Calculated properties

With GGA-PBEsol, we obtain for Sc₄SbGaN₂ [P6̄m2] a mean atomic volume of 15.9 A^3/atom.
Calculations on Al₂O₃ [Cmc2₁] (+3% biaxial strain in the (001) plane, other dimensions held) with DD-r2SCANH yield a calculated direct band gap of 8.073 eV. As measured, unstrained Al2O3 (α, R-3c) has a band gap of 8.7 eV (single crystal).
Calculations on HfTiFe4 [F-43m] with AM05 (remark: doubtful) yield a formation energy of -0.35 eV per atom.
Calculations on InMg₃Ni₂Rh₂ [Fmmm] (-3% biaxial strain in the (100) plane) with PET-MAD-S 1.6 (machine-learned potential) (remark: without LO-TO splitting) yield a highest-frequency Γ mode without LO–TO splitting of 362 cm-1.
Calculations on Si4SeS5O2 [P1] with r²SCAN yield a hole conductivity effective mass (directional harmonic mean) of 1.638 mₑ, a highest zone-center phonon frequency of the computed cell of 1033 cm-1 and a mixing enthalpy with respect to C2 Si₂S₃O and C2 Si₂Se₃O of 2.115 meV/atom.
Calculations on Pd₂NiMg [P4/mmm] with GGA-PBEsol yield a lowest optical-branch frequency at the BZ center (negative for an imaginary mode) of 52.81 cm-1.
With GGA-PBEsol, we obtain for Sn₃Ba₄GeO₁₂ [P1] a formation energy of -2.19 eV per atom.
With GFN1-xTB (tight binding), we obtain for InAlP2 [I-42d] (+1.5% biaxial strain in the (001) plane) (remark: without LO-TO splitting) a highest-frequency Γ mode without LO–TO splitting of 394 cm-1.
With SCAN, we obtain for cubic CdS [F4̄3m] (+3% biaxial strain in the (111) plane, other dimensions held) a calculated band gap Eg of 1.22 eV. Experimentally, unstrained CdS (F-43m) has a band gap of 2.5 eV.
With r²SCAN, we obtain for Y2CS [R3m] (-1.5% biaxial strain in the (11-20) plane) a calculated direct band gap of 0.599 eV.
With r2SCAN+rVV10+SOC, we obtain for WCs₂O₂S₂ [C2/c] (-2.25% biaxial strain in the (001) plane, other dimensions held) an E_strained − E_unstrained of 5.156 meV/atom and a mean in-plane stress σ∥ (positive = tensile) of -1.410 GPa.
Calculations on WTa₂B₆ [R3̄m] with AM05 yield an average DOS within approximately ±0.2 eV of the Fermi level of 0.397 states/eV per atom.
Calculations on PdTaGeSi [Pmn2₁] with PET-MAD-S 1.6 (machine-learned potential) yield a lowest optical-branch frequency at the BZ center (negative for an imaginary mode) of 84.52 cm-1.
With LDA, we obtain for Ni₂NbSi₂ [I4/mmm] a lowest optical-branch frequency at the BZ center (negative for an imaginary mode) of 164.2 cm-1.
Calculations on Ta2Nb2Co4SiGe3 [I-42m] with GGA-PBEsol yield a formation energy of -0.60 eV per atom.
Calculations on rock salt NaF (+3% biaxial strain in the (111) plane) with GGA-PBEsol yield an E_strained − E_unstrained of 5.467 meV/atom and a mean in-plane stress σ∥ (positive = tensile) of 2.534 GPa.